* HgIn2Te2 (space group No. 166): r2SCAN+rVV10 mean atomic volume 36.9 Å³/atom
* strontium nickel tungstate (Sr2NiWO6) (space group No. 87): r2SCAN mean atomic volume 12.2 Å³/atom [measured: volume = 12.22 Å³/atom (diffraction)]
* PtTe (space group No. 166): vdW-DF3-opt2 mean atomic volume 23.0 Å³/atom [measured: volume = 22.65 Å³/atom (diffraction)]
* Sr3(BO3)P (space group P63/mmc): r2SCAN mean atomic volume 19.1 Å³/atom [measured: volume = 19.02 Å³/atom (diffraction)]
* Pd4Pt4Sn (space group I4/mmm): r2SCAN+rVV10 mean atomic volume 15.3 Å³/atom
* S3Sn2Tl2 (space group No. 15): HSE06 mean atomic volume 29.2 Å³/atom
* ordered AgIn0.5Al0.5SeS (space group No. 5): HSE06 mean atomic volume 24.7 Å³/atom
* CaRh2Si (space group Pnma): r2SCAN mean atomic volume 16.6 Å³/atom
* C3Cr2Nb2 (space group No. 12): r2SCAN mean atomic volume 11.1 Å³/atom
* Pt7Sn2Tm (space group No. 139): r2SCAN mean atomic volume 18.3 Å³/atom
* Ho3Y (space group No. 194): PBEsol mean atomic volume 30.1 Å³/atom
* Al3BaCu2 (space group No. 63): r2SCAN mean atomic volume 19.1 Å³/atom
* S3SnTl2 (space group No. 63): HSE06 mean atomic volume 29.2 Å³/atom [measured: S3SnTl2 (C2/m): volume = 27.15 Å³/atom (diffraction)]
* BeTe4Zn3 (space group No. 215): r2SCAN+rVV10 mean atomic volume 26.7 Å³/atom
* AlO3Si (space group No. 162): HSE06 mean atomic volume 10.7 Å³/atom
* NiAlMo2O8 (space group P1): r2SCAN+U mean atomic volume 10.3 Å³/atom
* bismuth magnesium titanate (Bi2MgTiO6) (space group No. 14): r2SCAN mean atomic volume 12.1 Å³/atom
* GaNi2Y2 (space group No. 71): r2SCAN mean atomic volume 18.4 Å³/atom
* AsSbSe3 (space group No. 62): r2SCAN+rVV10 mean atomic volume 25.8 Å³/atom
* SiS (space group Cmcm): HSE06 mean atomic volume 25.5 Å³/atom
* Ba2Zn (space group No. 139): vdW-DF3-opt2 mean atomic volume 41.0 Å³/atom
* CoFe6Ge (space group No. 166): r2SCAN mean atomic volume 11.8 Å³/atom
* Al4BeCl2Na8O24Si7 (space group No. 81): r2SCAN mean atomic volume 14.8 Å³/atom
* InS3Y (space group No. 11): HSE06 mean atomic volume 28.3 Å³/atom